Simulation summary

At the r2SCAN+D3(BJ)-ATM level, Ag2GeSbS4 [Pmn21] shows a ΔHf of -0.24 eV per atom.
According to GGA-PBEsol, the (110) facet of CePt intermetallic [Cmcm] (7.2 Å thick) has a surface energy σ of 1.43 J m⁻².
At the GGA-PBEsol level, a (110)-oriented film of AgCu3 intermetallic (slab thickness ca. 8 Å, Miller indices {100} in the underlying cubic lattice, Pt substitution at the outermost Ag positions) shows a work function Φ of 5.00 eV.
At the r²SCAN level, LuNi4Cd intermetallic [F-43m] shows an a-axis lattice constant of 6.898 Å.
According to HSE06, the (010) facet of lanthanum aluminum silicide La3Al3Si [Imm2] (6.6 Å thick) has a D(E) averaged from about 0.2 eV below to about 0.2 eV above EF of 0.678 states/eV per atom.
According to r2SCAN+rVV10, Sb substituting for As (SbAs) (site 4 of 6) in barium arsenide BaAs2 [Pc] (on 1 of 24 sublattice sites) has a ΔE_sub of 0.26 eV.
According to GGA-PBEsol, the (010) facet of ordered Mg0.5Hg0.5S [Cm] (8.2 Å thick) has a calculated electronic band gap of 1.80 eV.
According to HSEsol, the yttrium titanium oxide YTiO3 [R3c] (remark: doubtful) has a calculated electronic band gap of 1.29 eV. When YTiO3 (Pnma) is measured, the band gap is 0.6 eV (single crystal, 4 K, absorption onset).
According to HSE06, the (10-11) facet of Mg3Ga intermetallic [R-3m] (10.4 Å thick) (remark: doubtful: the cells may differ in a second way, such as a distortion that only some of them made, so their differences needn't come from the stated change) has a D(E) averaged from about 0.2 eV below to about 0.2 eV above EF of 0.258 states/eV per atom.
According to r²SCAN, a neutral vacant Rh site (VRh) in rhodium platinum boride RhPt2B [Pmmn] (calculated in a cell of 32 atoms) has an average displacement of first-nearest-neighbor atoms away from the defect site of 0.059 Å and a displacement d_max of the most displaced host atom of 0.135 Å.
At the HISS level, neutral Se on the S site (SeS) in Sc4PSe2S [P2/m] (calculated in a cell of 32 atoms) shows a D(E) averaged from about 0.4 eV below to about 0.4 eV above EF of 0.349 states/eV per atom.
According to r²SCAN, a (100)-oriented film of potassium sodium scandium fluoride K2NaScF6 (~12 Å thick) has an electron affinity (EA) of 1.36 eV.
At the HSE06 level, Bi on the Al site in zinc aluminate spinel [No. 227] (substituted fraction x = 1/8) shows an a-axis lattice constant of 8.276 Å, an average bond length at the dopant site (6 nearest neighbors) of 2.263 Å and a ΔV_atom/V_atom of 7.314 %.
At the r²SCAN level, Pt6Te7I [R3m] (far configuration) shows an a-axis lattice constant of 8.009 Å, a cell length c of 37.97 Å and a minimum I–I separation of 5.437 Å.
According to PET-OMAD-S (machine-learned potential), Hf substituting for Ca in BaCaPt2Ga2 [P-3m1] (1 in 4) has a ΔE_sub of -0.20 eV.
According to LDA, neutral Zn on the Cd site (ZnCd) in ordered Cd0.25Zn0.75Se [Pmm2] (relative to the pure elements, supercell of 32 atoms) (remark: doubtful: it includes the strain energy of another functional's geometry) has an energy of formation of -0.14 eV.